* SiGe in P-4m2, biaxial ε∥ = +1.5%, (100) plane: HSE06 threshold energy for strong absorption (10 per micrometer) 2.635 eV, 589 nm reflectivity 35.06 %, real refractive index (589 nm) 3.903, Im(ñ) at 589 nm 0.039, real refractive index (193 nm) 1.115, Im(ñ) at 193 nm 2.914
* TaRuN in P4/nmm: OFR2 heat of formation -0.70 eV per atom
* niobium monophosphide in Pnma: r2SCAN ρ_calc 6.780 g/cc, avg. NN distance rNN 2.454 Å, unit-cell parameter a 5.973 Å, unit cell dimension b 4.337 Å, lattice constant c 4.685 Å, mean P-site bond distance (CN = 2) 2.495 Å [expt.: NbP (tetragonal, I41md): density 6.5 g/cm³ (298 K)]
* BiAuF6 in Fm-3m: PBEsol heat of formation -1.57 eV per atom
* C14H12N2O4 in P-1: r2SCAN+D3(BJ) (remark: doubtful) average electron effective mass 3.08 m_e
* SrAlBi2 in P4/mmm: HSE06 heat of formation -0.30 eV per atom
* Ti2Fe2Rh2GaAl in P-4m2, +4.5% [100]/[001] shear strain: PBEsol energy relative to the unstrained structure 9.777 meV/atom, τ_shear 5.418 GPa
* Fe4Ge in I4/m, up-up-down spin configuration: HSE06 near-Fermi-level density of states (DOS, window half-width ≈ 0.4 eV) 0.351 states/eV per atom, electron spin polarization in an energy window around EF -10.90 %, maximum atom-resolved spin moment 2.871 μB
* β-oxygen in R-3m, biaxial ε∥ = +2%, (0001) plane: LDA maximum atom-resolved spin moment 0.568 μB, energy relative to the unstrained structure 0.758 meV/atom, average in-plane normal stress (+ tensile, − compressive) 0.389 GPa
* NiPdAuZn3 in I4/mmm, +1.5% biaxial strain in the (110) plane: r2SCAN near-Fermi-level density of states (DOS, window half-width ≈ 0.4 eV) 0.302 states/eV per atom, energy relative to the unstrained structure 3.396 meV/atom, average in-plane normal stress (+ tensile, − compressive) 2.960 GPa
* KrF3 in P21/c, under 1.5 GPa: evGW@r2SCAN calculated lowest direct bandgap 7.934 eV
* In2NSb in R3m: PBEsol average volume per atom 23.5 Å³/atom
* K2BaIrO4 in I-4m2: HSE06 calculated bandgap 2.34 eV
* Gd4BiSbO4 in P4/mmm: PBEsol near-Fermi-level density of states (DOS, window half-width ≈ 0.2 eV) 0.145 states/eV per atom, electron spin polarization in an energy window around EF -8.56 %, G_Hill 36.21 GPa, VRH-averaged elastic modulus E 93.15 GPa, elastic stiffness c11 135.8 GPa, elastic stiffness c12 65.90 GPa
* Fe6CoPt2Rh in P4mm: LDA calculated bandgap 0.00 eV
* GaAl5N5Sb in P3m1: vdW-DF2 near-Fermi-level density of states (DOS, window half-width ≈ 0.4 eV) 0.092 states/eV per atom
* Sn2MnTe2F2 in P-4m2: PBEsol net magnetic moment μ 0.00 μB per atom
* V2WNb2 in R-3m, on the lattice of V2WMn2: r2SCAN avg. NN distance rNN 2.486 Å, mean Nb-site bond distance (CN = 8) 2.543 Å
* Ru3CuZn4 in Cmcm: r2SCAN near-Fermi-level density of states (DOS, window half-width ≈ 0.4 eV) 0.955 states/eV per atom
* Ti5Se6Te4 in P-3m1: rVV10 K0 35 GPa
* Ta4ReWMnV in Pmm2: HSE06 calculated bandgap 0.00 eV
* bcc strontium, biaxial ε∥ = -0.75%, (111) plane: r2SCAN average volume per atom 55.0 Å³/atom [expt.: unstrained Sr (Fm-3m): volume 56.32 Å³/atom (diffraction)]
* YInN2 in C2/m: r2SCAN average volume per atom 13.7 Å³/atom
* RhPt3 in Pm-3m, biaxial ε∥ = +1.2%, (001) plane: LAK near-Fermi-level density of states (DOS, window half-width ≈ 0.2 eV) 1.839 states/eV per atom, mean Fermi velocity ⟨vF⟩ 3.280 10⁵ m/s, energy relative to the unstrained structure 2.966 meV/atom, average in-plane normal stress (+ tensile, − compressive) 2.510 GPa
* CaFeN3 in Cmcm: PET-OMat-S (machine-learned potential) heat of formation -0.45 eV per atom
* Pt5TiGe3 in Amm2: r2SCAN heat of formation -0.48 eV per atom
* MgCdZn4Se6 in P3m1: PBEsol (remark: doubtful) total (electronic + ionic) dielectric constant 9.9
* dibarium trisilicate in P21, biaxial ε∥ = +0.75%, (001) plane: PBEsol+D3(BJ) (remark: doubtful) directional harmonic mean hole mass ⟨1/mh*⟩⁻¹ 4.342 m_e
* CsRbCa2As2 in P4mm: vdW-DF3-opt1 directional harmonic mean hole mass ⟨1/mh*⟩⁻¹ 0.888 m_e
* Sc2Zn5In in Amm2: MACE-MPA-0 (machine-learned potential) G_Hill 22.37 GPa, VRH-averaged elastic modulus E 60.16 GPa, Poisson's ratio νH in the Hill approximation 0.344, polycrystalline longitudinal sound velocity 3.882 km/s, polycrystalline shear wave velocity 1.890 km/s, ΘD (elastic) 243.0 K
* Rh3GaC in Pm-3m: MACE-MPA-0 (machine-learned potential) K0 208 GPa
* Ba2SbBr in R-3m: r2SCAN K0 22 GPa